rev-vdW-DF2 predicts that W4SSe7 (Cm) has a formation energy of -0.60 eV per atom. LAK gives an ultrathin sheet of 2H-tungsten disulfide (P6_3/mmc) (number of layers: 3) an electron affinity of 3.99 eV. In the lab, WS2 (R3m) shows an electron affinity of 3.62 eV (film, 1 layer, inverse photoemission with UPS). r²SCAN+D4 gives a sheet of As (Cmce) (5 layers) an ionization potential of 4.47 eV. GGA-PBE predicts that an ultrathin sheet of Sn2Si2S4TeSe3 has a formation energy of -0.28 eV per atom. GGA-PBE predicts that Zn substituting for In in InAl3O6 (R3) (1 in 4) has a substitution energy of 1.83 eV. PET-OMAD-S (machine-learned potential) predicts that InGaSb2 (I-42d) has a shear modulus (Hill average) of 21.87 GPa, a Young's modulus (Hill average) of 56.38 GPa, an elastic constant C11 of 63.71 GPa, an elastic constant C12 of 35.56 GPa, an elastic constant C13 of 34.89 GPa and an elastic constant C33 of 62.77 GPa. GGA-PBE gives monoclinic NbTaScLuO8 (P2) a density of 6.976 g/cm³, a mean distance to the nearest neighbour of 1.969 Å, a lattice constant a of 4.934 Å, a lattice constant b of 5.775 Å, a lattice constant c of 5.198 Å and a β of the conventional cell of 92.13 °. WC gives the (100) face of MnP-type palladium monosilicide (film thickness 13.9 Å) a density of states within about 0.2 eV of the Fermi level of 0.380 states/eV per atom. GGA-PBEsol predicts that the (100) surface of δ′-Ti2N (I41/amd) (6.2 Å film) has a surface energy of 2.08 J/m². GGA-PBE gives the (110) surface of rock-salt BaTe (Fm-3m) (5.0 Å film) an ionization potential of 4.48 eV. When BaTe (cubic, Fm-3m) is measured, the ionisation energy is 4.8 eV (298 K, photoelectric threshold). r²SCAN predicts that GeSiO4 (F222) (remark: doubtful: it includes the strain energy of another functional's geometry) has a formation energy of -2.35 eV per atom. GGA-PBEsol gives a Zn_Li center in trigonal Li2RbH3 (P-3m1) (sublattice concentration 1/8) (remark: doubtful: it includes the strain energy of another functional's geometry) a substitution energy of 1.89 eV. DFT-LDA gives monoclinic ZnCdMgO3 (Cm) a volume of 12.9 Å³ per atom. PBE+D3 gives triclinic SnSi2S3O3 (P1) a formation energy of -1.45 eV per atom. PET-OMAD-S+D3(BJ) (machine-learned potential) predicts that Hg2GeO4 (Fddd) has a volume of 14.0 Å³ per atom. As measured, it has a volume of 14.35 Å³/atom (diffraction). PET-OMat-S (machine-learned potential) gives the (11-20) face of α-titanium (film thickness 10.3 Å) a surface energy of 1.83 J/m². Measurements on Ti (P63/mmc) find a mean surface energy of 1.7 J/m².